Crystal, Space group, Theory, Remark, Formation energy from the elements [eV atom⁻¹], measured
rhombohedral Al1 N2 Sc1, "R-3m, rhombohedral", revPBE, -, -1.54, -
hexagonal Ga1 Ti2, "P6₃/mmc, hexagonal", MACE-MPA-0 (machine-learned potential), -, -0.42, "formation enthalpy -117 kJ/mol, or -0.4042 eV/atom (powder, 298 K, direct synthesis calorimetry)"
cubic In1 La1 Li2, "Fm-3m, cubic", PBEsol+D3(BJ), -, -0.37, -
Tm2CrPtGe2, Pmmn, DFT (PBE), -, -0.74, -
monoclinic Mo4 S5 Te3, "Pm, monoclinic", r²SCAN+rVV10, doubtful: it includes the strain energy of another functional's geometry, -0.71, -
orthorhombic F6 K1 V1 Zn1, "Imma, orthorhombic", PBE+U, -, -3.01, -
trigonal Al3 Ga5 S8, "P3m1, trigonal", PBE+D3(BJ), -, -0.80, -
rhombohedral F5 Li1 Na4, "R-3m, rhombohedral", DFT (PBEsol), -, -2.73, -
orthorhombic Ca1 Fe1 O4 Pb2, "Pmmm, orthorhombic", DFT (PBEsol), -, -1.33, -
monoclinic Ge1 N4 Si2, "Cc, monoclinic", DFT (PBEsol), doubtful, -0.75, -
trigonal Al1 As1 In2 N2, "P3m1, trigonal", DFT (PBE), -, -0.07, -
Hg3Zn3S5Se, P3m1, DFT-LDA, doubtful: it includes the strain energy of another functional's geometry, -0.54, -
rhombohedral In1 Li1, "R-3m, rhombohedral", DFT-LDA, -, -0.23, -
monoclinic Al4 Cd1 O8 Zn1, "Cm, monoclinic", WC, doubtful: it includes the strain energy of another functional's geometry, -2.42, -
ε-NbN, P63/mmc, DFT (PBE), doubtful: it includes the strain energy of another functional's geometry, -0.98, NbN (phase not stated): formation enthalpy -59 kcal/mol (298 K)
Pd2Ir2GeSi, P-6m2, BLYP, doubtful: it includes the strain energy of another functional's geometry, 0.10, -
SnTiNb2S8, P3m1, DFT-LDA, doubtful: it includes the strain energy of another functional's geometry, -1.16, -
GaTaC2, P63mc, DFT (PBEsol), -, 0.31, -
TeMoO6, P4mm, DFT (r2SCAN), -, -1.49, -
Ca2TiRuO6, P4/mmm, DFT (PBE), -, -2.40, -
orthorhombic Au1 Cd2 Cu1 Si2, "F222, orthorhombic", MACE-MPA-0 (machine-learned potential), -, 0.18, -
orthorhombic Al1 B2 Ga1 Sb4, "Pmm2, orthorhombic", rVV10, -, 0.69, -
trigonal Cu4 Ga3 O8 Sc1, "P-3m1, trigonal", SevenNet-l3i5 (machine-learned potential), -, -1.58, -
InGa2AlSb4, Pm, DFT-LDA, -, -0.10, -